Calculated properties

HSE06 predicts that Cd2STe in I41/amd has a volume of 24 Å³ per atom.
r2SCAN+SOC predicts that Sc4Bi2AsTe in Cmmm has an energy of formation of -1.1 eV per atom.
LDA predicts that Pd2Cu2Sn in I4mm has a density of states within about 0.2 eV of the Fermi level of 0.381 states/eV per atom.
HSE06 gives MgHgZn2Te4 in P3m1 (-3% biaxial strain in the (0001) plane, other dimensions held) a calculated smallest direct gap of 1.413 eV, an energy relative to the unstrained cell of 18.65 meV/atom and a mean in-plane stress, positive in tension of -3.338 GPa.
PET-OMat-S (machine-learned potential) gives VCr3B2 in Fmm2 ([001] axis strained uniaxially by -0.8%) a volume of 10 Å³ per atom.
r²SCAN gives MnRh2Ti in Fm-3m (remark: without LO-TO splitting) a top optical phonon of 244 cm⁻¹.
As measured, unstrained TiAu (Pm-3m) has a volume of 17.23 Å³/atom (diffraction). HSE06 gives B19 TiAu in Pmma ((001)-plane biaxial strain: +1%) a volume of 17 Å³ per atom.
optB88-vdW predicts that RhSn2 in I4/mcm (remark: doubtful: it includes the strain energy of another functional's geometry) has an energy of formation of -0.3 eV per atom.
Experimentally, ZrO2 (phase not stated) has a band gap of 5.8 eV (gate oxide). DSH gives ZrO2 in Pca21 (+0.5% biaxial strain in the (010) plane) a calculated band gap of 6.5 eV.
GGA-PBEsol predicts that SiC3O8 in C2 has a volume of 9 Å³ per atom.
HSE06 predicts that MgPtIn in F-43m has a density of states within about 0.2 eV of the Fermi level of 0.366 states/eV per atom and a mean Fermi velocity of 11.06 10⁵ m/s.
r²SCAN gives CaSrSb in I4/mmm a bulk modulus of 31 GPa.